First-principles data

When GaN ((112̄0) in-plane biaxial strain of +3%, no out-of-plane cell relaxation) is calculated with MACE-MPA-0+D3(BJ) (machine-learned potential) (remark: without LO-TO splitting), the top optical phonon is 622 cm⁻¹. Experiment gives unstrained GaN (P63mc) a highest zone-centre phonon of 692 cm⁻¹ (300 K, inelastic x-ray scattering). We ran RPBE on trigonal Ag₃ClBr₂ (space group P3̄m1) (remark: without LO-TO splitting) and found that its top optical phonon is 142 cm⁻¹. When Pb2SSe (space group R-3m) (+3% shear strain between [1-100] and [0001]) is calculated with MACE-MPA-0 (machine-learned potential) (remark: without LO-TO splitting), the top optical phonon is 184 cm⁻¹. We ran r2SCAN meta-GGA on hcp Sc (remark: without LO-TO splitting) and found that its top optical phonon is 236 cm⁻¹. As measured, Sc (P63/mmc) has a highest zone-centre phonon of 230.5 cm⁻¹ (inelastic neutron scattering). When tetragonal CdZnTe₂ (space group P4̄m2) is calculated with MACE-MPA-0 (machine-learned potential) (remark: without LO-TO splitting), the top optical phonon is 152 cm⁻¹. When MgZnO2 (space group R-3m) (-0.5% biaxial strain in the (0001) plane) is calculated with rigid-ion Morse (force field) (remark: without LO-TO splitting), the top optical phonon is 711 cm⁻¹. We ran PET-OMat-S (machine-learned potential) on TiN (pressure: 9 GPa) (remark: without LO-TO splitting) and found that its top optical phonon is 522 cm⁻¹. When RuCoAl2 (space group P4/mmm) is calculated with SevenNet-l3i5 (machine-learned potential) (remark: without LO-TO splitting), the top optical phonon is 347 cm⁻¹. We ran GGA-PBEsol on Na2PdBr3Cl (space group Amm2) (remark: without LO-TO splitting) and found that its top optical phonon is 315 cm⁻¹. When trigonal Ta₂WCo₉ (space group P3̄m1) is calculated with SevenNet-l3i5 (machine-learned potential) (remark: without LO-TO splitting), the top optical phonon is 274 cm⁻¹. We ran CHGNet 0.3.0 (machine-learned potential) on cubic CeOS (space group F4̄3m) (remark: without LO-TO splitting) and found that its top optical phonon is 273 cm⁻¹. When a sheet of HfS2 (-1.5% biaxial strain in its plane) is calculated with PET-OMat-S (machine-learned potential) (remark: without LO-TO splitting), the top optical phonon is 322 cm⁻¹. When tetragonal Y₂ScGaN₄ (space group P4mm) (in the Y₂ScInN₄ lattice) is calculated with PET-OMAD-S (machine-learned potential) (remark: without LO-TO splitting), the top optical phonon is 664 cm⁻¹. We ran WC on VC (space group P-6m2) (-2% biaxial strain in the (0001) plane) (remark: without LO-TO splitting) and found that its top optical phonon is 581 cm⁻¹. When cubic PbSrSn₂O₆ (space group Fm3̄m) is calculated with MACE-MPA-0 (machine-learned potential) (remark: without LO-TO splitting), the top optical phonon is 737 cm⁻¹. We ran PET-MAD-S 1.6 (machine-learned potential) on a 2D form of TaS₂ (remark: without LO-TO splitting) and found that its top optical phonon is 363 cm⁻¹. We ran r2SCAN+D3(BJ) on monoclinic InSe (space group C2/m) (remark: without LO-TO splitting) and found that its top optical phonon is 222 cm⁻¹. Experiment gives InSe (γ (3R), R3m) a highest zone-centre phonon of 225 cm⁻¹ (single crystal, A1 nonpolar mode, Raman scattering). We ran GGA-PBEsol on cubic NbRuSi (space group F4̄3m) (remark: without LO-TO splitting) and found that its top optical phonon is 268 cm⁻¹. When demicheleite-(Br) (BiSBr) (space group Pnma) is calculated with r2SCAN+D3(BJ) (remark: without LO-TO splitting), the top optical phonon is 298 cm⁻¹. In the lab, BiSBr (Pnma) shows a highest zone-centre phonon of 287 cm⁻¹ (at room temperature, by Raman spectroscopy, on crystals). We ran GGA-PBE on tetragonal ZrSiS (space group P4/nmm) (+0.8% [100] uniaxial strain) (remark: without LO-TO splitting) and found that its top optical phonon is 336 cm⁻¹. When unstrained ZrSiS (tetragonal PbFCl-type, P4/nmm) is measured, the highest zone-centre phonon is 347 cm⁻¹ (single crystal, 300 K, Raman spectroscopy). We ran PET-OMat-S (machine-learned potential) on orthorhombic VTiO₄ (space group Cmmm) (remark: without LO-TO splitting) and found that its top optical phonon is 764 cm⁻¹. We ran GGA-PBEsol on tetragonal Hf₂N (space group P4₂/mnm) (remark: without LO-TO splitting) and found that its top optical phonon is 576 cm⁻¹. When ZnTe (space group F-43m) (+2% biaxial strain in the (001) plane) is calculated with GGA-PBEsol (remark: without LO-TO splitting), the top optical phonon is 181 cm⁻¹. As measured, unstrained ZnTe (zinc blende, F-43m) has a highest zone-centre phonon of 177 cm⁻¹ (single crystal, 300 K, off-resonance Raman). When trigonal Ga₃AlAs₄ (space group P3m1) (uniaxial [0001] strain of +3.6%, laterally clamped) is calculated with r2SCAN meta-GGA (remark: without LO-TO splitting), the top optical phonon is 348 cm⁻¹.